DFT results

1. LiCu₄PSb₂ [P4/mmm, #123], constrained to the LiCu₄PAs₂ lattice: DFT (PBEsol) (remark: doubtful) density of electronic states g(E) within roughly 0.2 eV on either side of the Fermi level 0.375 states/eV per atom
2. antifluorite K2Se [Fm-3m], -1.5% biaxial strain in the (001) plane: SevenNet-0 (machine-learned potential) atomic volume 38.1 Å³ per atom; vs observed: unstrained K2Se (Fm-3m): volume = 37.69 Å³/atom (diffraction)
3. TiSiC₂ [P6₃mc, #186], (0001) biaxial strain, ε = -2%: hybrid DFT (HSE06) calculated smallest direct gap 1.583 eV
4. rutile titania [P4₂/mnm, #136], -0.8% strain applied along the [001] axis: r2SCANh calculated smallest direct gap 3.041 eV; vs observed: unstrained TiO2 (rutile, P42/mnm): smallest direct gap = 3.2 eV